Calculated properties

With HSE, we obtain for triclinic CuAgSb2O4 [P1] a calculated E_gap of 2.65 eV.
With MN15, we obtain for orthorhombic magnesium silicon nitride (under an applied pressure of 4 GPa) a calculated E_gap of 7.48 eV. As measured, MgSiN2 (wurtzite-type superstructure, orthorhombic, Pna21) at ambient pressure has a band gap of 5.6 eV (powder, X-ray absorption and emission spectroscopy).